Calculated properties

r2SCAN+rVV10 run on tetragonal AcCuSb₂ (I4/mmm) finished: volume = 27 Å3/atom
r2SCAN, for the best-conducting or the mean polarisation run on tetragonal Hg₂Cd (I4/mmm), wavelength: 413, thickness: 10 finished: lowest plasmon excitation energy (polarization-averaged or polarized along the best-conducting direction) = 6.73 eV
r2SCAN run on cubic tin difluoride (Fm3̄m) finished: volume = 16 Å3/atom; vs expt.: SnF2 (P212121): volume 18.11 Å³/atom (diffraction)
r2SCAN run on tetragonal lithium indate finished: magnetic moment per atom = 0.0 μ_B/atom